DFT results

CaAl2Si2-type BaCd2As2 (P-3m1), at 0.5 GPa
functional: DFT (PBEsol)
remark: without LO-TO splitting
highest Γ-point phonon frequency: 168 cm⁻¹

trigonal LuAlWO$_{6}$ (P312)
functional: DFT (PBEsol)
electron band mass: 1.10 m0

rhombohedral NaAgGa$_{2}$O$_{4}$ (R$\bar{3}$m), superlattice with 2/2 periodicity
functional: DFT (PBEsol)
strong-absorption onset (α = 10 μm⁻¹): 2.898 eV
reflectance at 589 nm: 18.68 %
n(589 nm): 2.514
optical extinction coefficient at a wavelength of 589 nm: 0.133
n(193 nm): 1.616
optical extinction coefficient at a wavelength of 193 nm: 0.574

AlB3N3P (R3m)
functional: DFT (r2SCAN)
remark: without LO-TO splitting
highest Γ-point phonon frequency: 1158 cm⁻¹

rhombohedral InAl$_{3}$Sb$_{2}$As$_{2}$ (R3m)
functional: r2SCAN+D3(BJ)
volume: 27.1 Å³ per atom

MoNiSn (P63/mmc), on the lattice of NbNiSn
functional: DFT-LDA
net magnetic moment μ: 0.00 μB per atom

orthorhombic Ru$_{3}$Ir (Pmm2)
functional: DFT (PBEsol)
E$_{form}$: -0.05 eV/atom

orthorhombic MgHg$_{2}$Te$_{3}$ (Imm2), under 6 GPa pressure
functional: hybrid DFT (HSE06)
volume: 31.0 Å³ per atom

hexagonal InGaSSe (P6$_{3}$mc)
functional: r2SCAN+D3(BJ)
remark: without LO-TO splitting
highest Γ-point phonon frequency: 312 cm⁻¹

parascandolaite (KMgF$_{3}$), +3.38% shear deformation between [001] and [110]
functional: PET-MAD-S 1.6 (machine-learned potential)
Tr(κ$_{L}$)/3 at 300 K: 7.629 W m-1 K-1
average κ$_{L}$ at 300 K (isotopically pure): 7.702 W m-1 K-1
lab value: unstrained KMgF3 (Pm-3m): thermal conductivity = 10 W/(m K) (295 K)

hexagonal NbCo$_{5}$ (P$\bar{6}$2m)
functional: DFT (PBEsol)
calculated density: 9.546 g cm⁻³
mean nearest-neighbour distance: 2.454 Å
unit-cell parameter a: 4.409 Å
unit-cell parameter c: 4.004 Å
average distance from the Nb site to its 12 nearest neighbors: 2.559 Å

rhombohedral SrHfO$_{3}$ (R$\bar{3}$), lattice parameters set to CaHfO$_{3}$ values
functional: DD-RSH-CAM
theoretical smallest direct gap: 8.023 eV
lab value: SrHfO3 (Pnma): band gap = 6.1 eV (film, spectroscopic ellipsometry)

cubic NiZnAs (F$\bar{4}$3m)
functional: DFT (r2SCAN)
unit-cell parameter a: 5.617 Å
calculated density: 7.456 g cm⁻³
mean nearest-neighbour distance: 2.432 Å
mean nearest-neighbour (NN) distance of nickel for a coordination number of 8: 2.432 Å

orthorhombic Pd$_{6}$CuAu$_{2}$Zn$_{3}$ (Cmmm), under 20 GPa pressure
functional: hybrid DFT (HSE06)
near-Fermi-level density of states (DOS, window half-width ≈ 0.4 eV): 0.183 states/eV per atom

AuAg (P-6m2)
functional: PET-OMAD-S (machine-learned potential)
volume: 16.8 Å³ per atom

rhombohedral In$_{3}$Al$_{2}$P$_{2}$Sb$_{3}$ (R3m)
functional: DFT (r2SCAN)
remark: without LO-TO splitting
highest Γ-point phonon frequency: 416 cm⁻¹

tetragonal WIr$_{2}$Ni (I4/mmm)
functional: DFT-LDA
E$_{form}$: -0.25 eV/atom

ZrAl3-type Pd$_{3}$In
functional: optB86b-vdW
remark: doubtful: the average over energy may be far from the value at the Fermi level itself, and can even change the other way
near-Fermi-level density of states (DOS, window half-width ≈ 0.2 eV): 0.451 states/eV per atom

BeSe2 (Pa-3)
functional: ωB97X
volume: 17.9 Å³ per atom

rhombohedral LiLaAg$_{2}$ (R$\bar{3}$m)
functional: hybrid DFT (HSE06)
Debye temperature from elastic constants: 191.3 K

orthorhombic La$_{3}$Zn$_{2}$ (Immm)
functional: DFT (PBEsol)
remark: without LO-TO splitting
highest Γ-point phonon frequency: 154 cm⁻¹

Sc2WN4 (Fddd)
functional: DFT (PBEsol)
bulk modulus B: 152 GPa

rhombohedral Rb$_{3}$LuCl$_{6}$ (R$\bar{3}$)
functional: HISS
bulk modulus B: 15 GPa

rhombohedral KCoTe$_{2}$ (R3m)
functional: mBEEF
volume: 26.4 Å³ per atom